r2SCAN run on orthorhombic nickel manganite [Fdd2] finished: average volume per atom = 10.5 Å³/atom; vs measured: NiMn2O4 (Fd-3m): volume 10.77 Å³/atom (diffraction)
PBE run on tetragonal AcOs2P2 [I4/mmm] finished: average volume per atom = 19.1 Å³/atom
r2SCAN+rVV10 run on monoclinic Bi4O5Se [C2/m] finished: average volume per atom = 17.6 Å³/atom
r2SCAN run on tetragonal KAuMoS4 [I-4] finished: average volume per atom = 26.1 Å³/atom
r2SCAN+U run on tetragonal K2NiPdF6 [P4/m] finished: average volume per atom = 14.1 Å³/atom
r2SCAN+U run on tetragonal CoFeF6 [P42nm] finished: average volume per atom = 12.3 Å³/atom
r2SCAN+rVV10 run on monoclinic AgTe2I [C2] finished: average volume per atom = 35.6 Å³/atom
r2SCAN+rVV10 run on orthorhombic CsCuO2 [Cmcm] finished: average volume per atom = 21.4 Å³/atom; vs measured: volume 21.59 Å³/atom (diffraction)
r2SCAN+U run on trigonal KFe3TiO7 [P312] finished: average volume per atom = 13.3 Å³/atom
PBE run on rhombohedral Al8C3N4 [R-3m] finished: average volume per atom = 11.2 Å³/atom; vs measured: volume 10.93 Å³/atom (diffraction)
HSEsol run on orthorhombic NaCa2InS4 [Cmmm] finished: average volume per atom = 21.6 Å³/atom
r2SCAN+rVV10 run on hexagonal GdMgAu [P-62m] finished: average volume per atom = 22.8 Å³/atom; vs measured: volume 22.72 Å³/atom (diffraction)